Calculated properties

Compound & Symmetry & System & experimental value & Functional & Remark & Computed smallest direct gap [eV] \\
\hline
InF$_3$ & Pm$\bar{3}$m, #221 & at the lattice parameters of ScF$_3$ & unstrained InF3 (R-3c): band gap = 8.2 eV & DFT-PBEsol & - & 4.929 \\
TiZrBa$_2$O$_6$ & Fm$\bar{3}$m, #225 & biaxially strained by +1.5% in the (001) plane & - & DFT (LDA) & - & 2.212 \\
Ga$_5$AlN$_6$ & P$\bar{6}$m2, #187 & - & - & r²SCAN+D3(BJ) & - & 1.993 \\
ordered ZnS$_{0.8}$Se$_{0.2}$ & Cm, #8 & - & - & HSE06@PBE & - & 3.031 \\
ZnSn$_2$CaO$_4$ & I4mm, #107 & - & - & HSE06@PBE & - & 2.453 \\
rocksalt LiBr & Fm$\bar{3}$m, #225 & - & band gap = 7.6 eV & PBEsol0 & - & 6.851 \\
anatase TiO$_2$ & I4$_1$/amd, #141 & - & smallest direct gap = 3.5 eV (anatase) & DFT-PBEsol & - & 2.414 \\
bulk Janus 3R-MoSSe & - & - & - & HSE06@PBE & - & 2.167 \\
ordered W$_{0.25}$Mo$_{0.75}$S$_2$ & Pmm2, #25 & at the lattice parameters of WMo$_3$Se$_8$ & - & rev-vdW-DF2 & - & 1.085 \\
Zn$_4$Cd$_3$MgO$_8$ & P3m1, #156 & biaxially strained by +2% in the (0001) plane & - & revPBE+D3(BJ) & - & 0.635 \\
Al$_3$SbAs$_2$ & I$\bar{4}$m2, #119 & - & - & HSE06@PBE & - & 1.871 \\
Cd2HgF6 & P-3m1 & +3% biaxial strain in the (0001) plane, other dimensions held & - & DFT-r2SCAN & - & 2.487 \\
ordered In$_{0.5}$Ga$_{0.5}$As & Cm, #8 & - & In0.5Ga0.5As (alloy, F-43m): band gap = 0.72 eV (polycrystal, 300 K, direct, n = 5e16 to 2.5e18 cm-3, photoconductivity) & MS2 & - & 0.333 \\
Ga$_2$InScO$_6$ & P$\bar{3}$m1, #164 & - & - & DFT-HSE06 & - & 3.973 \\
ordered W$_{0.5}$Mo$_{0.5}$Te$_2$ & - & freestanding sheet, uniaxially strained in-plane by +1.5%, normal to a shortest lattice vector & - & DFT-PBEsol & - & 1.129 \\
HfSe$_2$ & - & freestanding sheet & - & HSE06@PBE & - & 2.464 \\
ceria (CeO$_2$) & - & ε$_{biax}$ = +1% in the (001) plane, all other strains zero & unstrained CeO2 (cubic fluorite, Fm-3m): smallest direct gap = 3.27 eV (powder, UV-vis absorption) & PBE+D3 & - & 1.910 \\
SiTeO$_4$ & Cmmm, #65 & - & - & PBE+D3(BJ) & - & 1.030 \\
ordered Al$_{0.75}$Ga$_{0.25}$As & P$\bar{4}$3m, #215 & - & Al0.75Ga0.25As (alloy, F-43m): smallest direct gap = 2.42 eV (300 K, Schottky barrier photoresponse) & PBEsol+D3(BJ) & - & 1.048 \\
Sc2SeTe2 & - & sheet & - & DFT-PBE & doubtful: the gap is so narrow that the bands may be crossed or inverted & 0.898 \\
ordered ZnS$_{0.5}$Se$_{0.5}$ & P$\bar{4}$m2, #115 & biaxially strained by +2.4% in the (110) plane & - & DFT-PBE & - & 1.304 \\
S & P3121 & - & - & DFT-PBE & doubtful: it relaxed to a cell whose proportions differ from the given one's by over 8% & 2.340 \\
ordered K$_{0.5}$Na$_{0.5}$Cl & P$\bar{3}$m1, #164 & ε$_{biax}$ = +1.5% in the (0001) plane, all other strains zero & - & PBE0 & - & 6.921 \\
TiCaSiO$_5$ & C2/c, #15 & biaxially strained by +4.5% in the (100) plane & - & PBE0 & - & 5.229 \\